- CdAu2SiSe2Te2 (No. 42): HSE06 volume per atom 28 Å3/atom
- NbTiB2 (No. 6): MS-PBEl volume per atom 11 Å3/atom
- Ge6S2SeTe3 (No. 12): PBEsol volume per atom 23 Å3/atom
- Ti3TaCN (No. 8): PBEsol volume per atom 13 Å3/atom
- In2SnSTe2 (P3m1): PBEsol volume per atom 27 Å3/atom
- Te2Se (No. 160), biaxial ε∥ = +1.2%, (0001) plane: r2SCAN+rVV10 volume per atom 31 Å3/atom
- InZnMg (No. 216): PBEsol volume per atom 21 Å3/atom
- ZrHfO4 (No. 65), biaxial ε∥ = +1%, (100) plane: r2SCAN-L volume per atom 13 Å3/atom
- BSe (Fmm2): PET-MAD-S 1.6+D3(BJ) (machine-learned potential) volume per atom 16 Å3/atom
- CuLi3 (No. 25): r2SCAN+D4 volume per atom 15 Å3/atom
- Rb3AuI2 (I4/mmm): r2SCAN-L volume per atom 47 Å3/atom
- CuZn2Au3Ni6 (No. 12): PET-OMat-S (machine-learned potential) volume per atom 13 Å3/atom
- half-Heusler TiIrAs (F-43m), -0.5% biaxial strain in the (001) plane: vdW-DF-C09 volume per atom 17 Å3/atom
- A15 PtV3, biaxial ε∥ = +0.8%, (001) plane: PBEsol volume per atom 14 Å3/atom [experiment: unstrained PtV3 (Pm-3n): volume = 13.95 Å³/atom (diffraction)]
- Ca2Sr2As2S (No. 139): HSE06 volume per atom 30 Å3/atom
- AuTiZr2 (No. 131): PBEsol volume per atom 19 Å3/atom
- CuPd3 (No. 25): PET-OMAD-S (machine-learned potential) volume per atom 14 Å3/atom
- SnVS3Te (No. 156): r2SCAN+rVV10 volume per atom 22 Å3/atom
- InRhNiHf (No. 216): PBEsol volume per atom 16 Å3/atom
- Pd2PtSn4 (C2/m): MACE-MPA-0 (machine-learned potential) volume per atom 21 Å3/atom
- InRhLi2 (No. 216): r2SCAN+rVV10 volume per atom 15 Å3/atom
- AlB2-type ZrB2: optB86b-vdW volume per atom 10 Å3/atom [experiment: volume = 10.18 Å³/atom (diffraction)]
- BaRuAs (P4/nmm), +1% biaxial strain in the (001) plane: OFR2 volume per atom 29 Å3/atom
- AuNiIrBa (No. 160): HSE06 volume per atom 23 Å3/atom